formula & symmetry & experiment & functional & remark & result \\
\hline
Cs$_2$S$_2$Te & Cmc2$_1$, no. 36 & a = 7.834, b = 11.267, c = 8.23 Å (on the paper's own axes) & r2SCAN meta-GGA & - & density 4.074 g/cm³; mean distance to the nearest neighbour 2.877 Å; lattice constant a 7.888 Å; lattice constant b 11.42 Å; lattice constant c 8.280 Å; mean distance from Te to its 2 nearest neighbours 2.413 Å \\
Ba$_2$I$_2$MgSe$_2$ & I4/mmm, no. 139 & - & r2SCAN meta-GGA & - & density 4.855 g/cm³; mean distance to the nearest neighbour 2.995 Å; lattice constant a 5.212 Å; lattice constant c 17.89 Å; mean distance from the Se site to its 2 nearest neighbours 2.606 Å \\
BaGeMgSe$_4$ & P4/nbm, no. 125 & - & r2SCAN meta-GGA & - & density 4.187 g/cm³; mean distance to the nearest neighbour 2.556 Å; lattice constant a 8.138 Å; lattice constant c 6.589 Å; mean distance from the Ge site to its 4 nearest neighbours 2.382 Å \\
ordered Mg$_{0.5}$Cd$_{0.5}$Se & R3m, no. 160 & - & r2SCAN meta-GGA & - & density 4.437 g/cm³; mean distance to the nearest neighbour 2.602 Å; lattice constant a 4.274 Å; lattice constant c 41.83 Å; mean distance from the Mg site to its 4 nearest neighbours 2.590 Å \\
ordered W$_{0.5}$Mo$_{0.5}$Ru & P4/mmm, no. 123 & - & DFT (PBEsol) & doubtful & density 13.84 g/cm³ \\
K$_2$NiO$_2$Sr$_2$Te$_2$ & I4/mmm, no. 139 & - & r2SCAN meta-GGA & not the ground state & density 4.687 g/cm³; mean distance to the nearest neighbour 2.693 Å; lattice constant a 4.320 Å; lattice constant c 22.76 Å; mean distance from the Te site to its 9 nearest neighbours 3.368 Å \\
BaPdRhGe$_2$ (barium palladium rhodium germanide) & I$\bar{4}$m2, no. 119 & - & r2SCAN meta-GGA & - & density 7.415 g/cm³; mean distance to the nearest neighbour 2.665 Å; lattice constant a 4.129 Å; lattice constant c 12.93 Å; mean distance from the Pd site to its 4 nearest neighbours 2.462 Å \\
TiW$_2$O$_8$ (titanium tungsten oxide) & P$\bar{3}$m1, no. 164 & - & HSE06+D3 & - & density 5.295 g/cm³; mean distance to the nearest neighbour 1.779 Å; lattice constant a 5.648 Å; lattice constant c 6.170 Å; mean distance from the Ti site to its 6 nearest neighbours 1.929 Å \\
LiNi$_4$Sb (lithium nickel antimonide) & F$\bar{4}$3m, no. 216 & - & r2SCAN meta-GGA & - & density 7.962 g/cm³; mean distance to the nearest neighbour 2.511 Å; lattice constant a 6.718 Å; mean distance from the Li site to its 16 nearest neighbours 2.816 Å \\
Sc$_4$Ag$_4$AlGa$_3$ intermetallic & Imm2, no. 44 & - & r2SCAN meta-GGA & - & density 6.343 g/cm³; mean distance to the nearest neighbour 2.725 Å; lattice constant a 4.478 Å; lattice constant b 12.79 Å; lattice constant c 7.749 Å; mean distance from Ga to its 3 nearest neighbours 2.588 Å \\
CuAu2InSb2 & P-4m2 & - & r2SCAN meta-GGA & - & density 9.915 g/cm³; mean distance to the nearest neighbour 2.793 Å; lattice constant a 4.568 Å; lattice constant c 6.547 Å; mean distance from the Cu site to its 4 nearest neighbours 2.756 Å \\
ordered AlP$_{0.8}$Sb$_{0.2}$ & I$\bar{4}$, no. 82 & - & HSE06 hybrid DFT & - & density 2.872 g/cm³; mean distance to the nearest neighbour 2.400 Å; lattice constant a 8.857 Å; lattice constant c 5.610 Å; mean distance from Al to its 4 nearest neighbours 2.431 Å \\
V$_2$MoFe intermetallic & F$\bar{4}$3m, no. 216 & - & r2SCAN meta-GGA & doubtful & density 7.783 g/cm³; mean distance to the nearest neighbour 2.600 Å; lattice constant a 6.005 Å; mean distance from the Fe site to its 8 nearest neighbours 2.600 Å \\
Ga3BN3As & P3m1 & - & r2SCAN meta-GGA & - & density 5.812 g/cm³; mean distance to the nearest neighbour 1.870 Å; lattice constant a 3.229 Å; lattice constant c 10.66 Å; mean distance from the B site to its first shell of neighbours 1.583 Å \\
Hg$_3$S$_2$Se & P$\bar{4}$m2, no. 115 & - & r2SCAN meta-GGA & - & density 7.585 g/cm³; mean distance to the nearest neighbour 2.596 Å; lattice constant a 4.256 Å; lattice constant c 18.00 Å; mean distance from the Hg site to its 4 nearest neighbours 2.604 Å \\
Al$_4$Au$_4$LaSc$_2$Y & C2/m, no. 12 & - & r2SCAN meta-GGA & - & density 8.134 g/cm³; mean distance to the nearest neighbour 2.754 Å; lattice constant a 16.27 Å; lattice constant b 4.464 Å; lattice constant c 7.758 Å; β of the conventional cell 118.4 ° \\